Q: What does DFT (PBEsol) give for γ-Si3N4 (Fd-3m)?
A: The energy relative to the P63/m structure is 76.76 meV/atom.

Q: What does PBE+U give for Li3Ni2NbO6 (C2/m)?
A: The largest spin moment on one atom is 1.770 μB.

In the lab, LiMgBi (antifluorite type, F-43m) shows a band gap of 0.4 eV.
Q: What does r2SCAN meta-GGA give for LiMgBi (P4/nmm)?
A: The theoretical band gap is 0.00 eV.

Task: estimate the DFT (PBE) result for SiGe (Pmma).
Answer: volume 22.1 Å³/atom

Q: What does DFT (PBEsol) give for an isolated sheet of CdI2?
A: The ionization energy is 6.28 eV.

Task: estimate the r2SCAN meta-GGA result for Sc2AlN3 (Immm).
Answer: hole mass (harmonic mean over directions) 0.404 m_e, shear modulus (Hill average) 163.1 GPa, Young's modulus (Hill average) 394.1 GPa, Poisson's ratio (Hill average) 0.208 and longitudinal speed of sound in a polycrystal 10.24 km/s

Q: What does r2SCAN meta-GGA give for Zr2FeBiTe2 (P-4m2)?
A: The net magnetic moment is 0.29 μB/atom.

Task: estimate the DFT (PBEsol) result for Ca3Ag3AsP2 (P-6).
Answer: lattice constant a 6.989 Å, lattice constant c 4.178 Å, density 5.456 g/cm³ and mean distance to the nearest neighbour 2.737 Å

Q: What does PBE0@PBE give for M'-LuTaO4 (P2/c) (+1.5% uniaxial strain along [010])?
A: The theoretical band gap is 6.83 eV.

Q: What does r2SCAN meta-GGA give for Cs2MnTe2 (Ibam) (remark: doubtful)?
A: The hole mass (harmonic mean over directions) is 1.627 m_e.

Q: What does PET-MAD-S 1.6 (machine-learned potential) give for VWC2 (P-6m2) (remark: without LO-TO splitting)?
A: The highest zone-center phonon frequency is 723 cm-1.

Experimentally, SiO2 (P42/mnm) has an optical gap of 8.75 eV (single crystal, 290 K, optical absorption threshold).
Q: What does HSE06@PBE give for low cristobalite (SiO2)?
A: The theoretical smallest direct gap is 7.569 eV.

Task: estimate the MACE-MPA-0 (machine-learned potential) result for Cu4SnAs10 (R3m).
Answer: lowest optical phonon at the zone centre (negative if imaginary) 42.41 cm⁻¹

Q: What does MACE-MPA-0 (machine-learned potential) give for BaSrTi2O6 (P4/mmm) (under uniaxial strain of +2% in the [110] direction, other dimensions fixed)?
A: The energy relative to the unstrained cell is 4.339 meV/atom and the uniaxial stress, positive in tension is 5.287 GPa.

Q: What does PBE+U give for Cs2CoTi2O6 (C2221)?
A: The largest spin moment on one atom is 2.670 μB.

As measured, LiAlO2 (phase not stated) has a Debye temperature of 676 K (calorimetric, low-temperature heat capacity).
Task: estimate the DFT (PBEsol) result for α-LiAlO2.
Answer: elastic constant C33 246.3 GPa, elastic constant C44 69.37 GPa, Poisson's ratio (Hill average) 0.192, longitudinal speed of sound in a polycrystal 9.277 km/s, transverse speed of sound in a polycrystal 5.731 km/s and elastic Debye temperature 934.6 K

Q: What does SevenNet-l3i5 (machine-learned potential) give for HfNb5Ti4Si6 (Amm2)?
A: The shear modulus (Hill average) is 72.16 GPa and the Young's modulus (Hill average) is 189.1 GPa.

Q: What does MACE-MPA-0 (machine-learned potential) give for Sc5GaN6 (P-3m1) (remark: without LO-TO splitting)?
A: The highest zone-center phonon frequency is 637 cm-1.

Q: What does r2SCAN meta-GGA give for Si5GeN8 (Pm)?
A: The lattice constant a is 7.660 Å, the lattice constant b is 2.934 Å, the lattice constant c is 7.685 Å, the density is 3.603 g/cm³, the mean distance to the nearest neighbour is 1.736 Å and the β of the conventional cell is 119.8 °.

Task: estimate the r2SCAN meta-GGA result for PtTe (Fm-3m) (remark: doubtful: it includes the strain energy of another functional's geometry).
Answer: formation energy -0.21 eV/atom

Task: estimate the DFT (PBEsol) result for NbSiC2 (P3m1) (-2.4% [0001] uniaxial strain).
Answer: density of states within about 0.4 eV of the Fermi level 0.218 states/eV per atom, energy relative to the unstrained cell 8.316 meV/atom and uniaxial stress, positive in tension -8.788 GPa

Measurements on CeO2 (fluorite, Fm-3m) find a density of 7.13 g/cm³.
Q: What does DFT (PBEsol) give for CeO2 (P42/mnm)?
A: The density is 6.159 g/cm³, the mean distance to the nearest neighbour is 2.245 Å, the lattice constant a is 5.074 Å, the lattice constant c is 3.605 Å and the shortest distance from Ce to another atom is 2.245 Å.

Task: estimate the TPSS result for BaAs2 (P6/mmm) (remark: doubtful).
Answer: mean Fermi velocity 4.021 10⁵ m/s

In experiments on FeSi0.5Ge0.5 (alloy, P213), the saturation moment per atom is 0.1 μB (polycrystal, spontaneous moment).
Task: estimate the AM05 result for Fe2GeSi (P-6m2).
Answer: net magnetic moment 0.56 μB/atom

Q: What does DFT-LDA give for Ge2Ga2Te5 (P-3m1)?
A: The density of states within about 0.2 eV of the Fermi level is 0.396 states/eV per atom, the elastic constant C11 is 67.87 GPa, the elastic constant C12 is 49.67 GPa, the elastic constant C13 is 31.89 GPa, the elastic constant C33 is 46.68 GPa and the elastic constant C44 is 4.37 GPa.

Q: What does PET-OMAD-S (machine-learned potential) give for CaZn2AsBi (P3m1)?
A: The lowest optical phonon at the zone centre (negative if imaginary) is 46.95 cm⁻¹.

Task: estimate the PBE+D3(BJ) result for TiPb2S6 (P-3m1) (-1.5% biaxial strain in the (0001) plane).
Answer: volume 21.6 Å³/atom

Task: estimate the r2SCAN meta-GGA result for ScGaAl2N4 (Cm).
Answer: hole mass (harmonic mean over directions) 2.319 m_e

Q: What does SevenNet-0 (machine-learned potential) give for 8H-ZnS (P63mc) (-1.5% uniaxial strain along [0001])?
A: The energy relative to the unstrained cell is 1.479 meV/atom and the uniaxial stress, positive in tension is -1.541 GPa.

Q: What does r2SCAN+rVV10 give for ScCl3 (R-3) (+3% biaxial strain in the (0001) plane)?
A: The theoretical band gap is 4.07 eV.

Q: What does DFT (PBE) give for VMoC2 (P4/mmm) (ε_biax = +2.25% in the (110) plane)?
A: The volume is 10.1 Å³/atom.

Task: estimate the PBE+D3 result for SnGeS2Te2 (Pm) (under 4.5 GPa).
Answer: volume 23.1 Å³/atom